Simulation summary

* Na3Y3Se5S in Cm, at 4 GPa: DFT-r2SCAN volume 23.2 Å³ per atom
* Al2AsSb in No. 156: DFT-r2SCAN calculated band gap 0.68 eV
* Ca3SeTe2 in No. 187: DFT-PBEsol hole mass (harmonic mean over directions) 0.426 m_e, shear modulus (Hill average) 24.99 GPa, Young's modulus (Hill average) 62.76 GPa, elastic constant C11 72.08 GPa, elastic constant C12 27.57 GPa
* RhPtCu6 in P-6m2: SevenNet-l3i5 (machine-learned potential) formation energy -0.06 eV per atom
* Hg-Ga compound Hg3Ga in No. 194: DFT (LDA) density of states within about 0.2 eV of the Fermi level 0.298 states/eV per atom
* rutile FeF2, +2% uniaxial strain along [100]: DFT-PBE net magnetic moment 0.00 μB per atom [experiment: FeF2 (amorphous): saturation moment per atom = 1.3 μB (film, approximate; saturated at high field, below 21 K, magnetization)]
* tin lead silicide (Sn2PbSi) in No. 25, -0.75% biaxial strain in the (001) plane: PBEsol+D3(BJ) (remark: doubtful) density of states within about 0.2 eV of the Fermi level 0.134 states/eV per atom
* Cs2LiAsI6 in No. 123, +2% biaxial strain in the (001) plane: PBE+D3(BJ) density of states within about 0.2 eV of the Fermi level 0.388 states/eV per atom
* zirconium oxide (Zr3O) in No. 155: SevenNet-0 (machine-learned potential) volume 18.3 Å³ per atom [experiment: Zr3O (R-3c): volume = 17.83 Å³/atom (diffraction)]
* CoNiC2O6 in No. 148: vdW-DF-cx largest spin moment on one atom 2.521 μB
* InBiPBr, two-dimensional (2D) nanosheet, +2% biaxial strain in its plane: DFT-PBEsol energy relative to the unstrained cell 4.595 meV/atom, mean in-plane stress, positive in tension 1.141 N/m
* sodium manganese chloride (Na2MnCl4) in No. 55, spins ferromagnetic: PBE0 largest spin moment on one atom 4.589 μB
* rock-salt CsCl: DFT-PBEsol calculated smallest direct gap 4.959 eV [experiment: CsCl (Pm-3m): band gap = 8.3 eV]
* HgZnSSe in No. 160, -3.6% uniaxial strain along [0001]: DFT-r2SCAN lowest optical phonon at the zone centre (negative if imaginary) 25.91 cm⁻¹
* tungsten molybdenum oxide (WMo3O12), two-dimensional (2D) nanosheet, -1% biaxial strain in its plane: DFT-r2SCAN (remark: doubtful) ionization potential 8.93 eV
* MoCoNi2 in Pmmm: DFT-PBEsol (remark: not the ground state) volume 11.5 Å³ per atom
* hafnium titanium nitride (Hf2Ti3N5) in No. 166, +2% biaxial strain in the (0001) plane: PET-MAD-S 1.6 (machine-learned potential) energy relative to the unstrained cell 10.60 meV/atom, mean in-plane stress, positive in tension 8.006 GPa
* SnZnSSe, two-dimensional (2D) nanosheet, +1% uniaxial strain in its plane, at right angles to a shortest lattice vector: PW91 (remark: doubtful) electron affinity 4.71 eV
* hafnium zirconium nitride (Hf4ZrN5) in No. 166: MACE-MPA-0 (machine-learned potential) bulk modulus 271 GPa
* Ba2SrTi3O9 in Amm2, -0.8% biaxial strain in the (001) plane: rigid-ion Morse (force field) (remark: doubtful) volume 12.4 Å³ per atom
* cesium sodium lead bromide (CsNaPb2Br6) in No. 123, on the lattice of CsNaPb2I6: HSE06@PBE calculated band gap 2.75 eV
* vanadium tantalum niobium carbide (VTaNbC3) in No. 156: SevenNet-l3i5 (machine-learned potential) formation energy -0.52 eV per atom
* zinc-blende BeSe in F-43m, -1.2% uniaxial strain along [111]: DFT-PBEsol (remark: without LO-TO splitting) highest zone-center phonon frequency 523 cm⁻¹ [experiment: BeSe (F-43m): highest zone-centre phonon = 501 cm⁻¹ (film, Raman scattering)]
* calcium aluminum bismuth oxide (Ca2AlBiO6) in No. 225: DFT-r2SCAN volume 12.0 Å³ per atom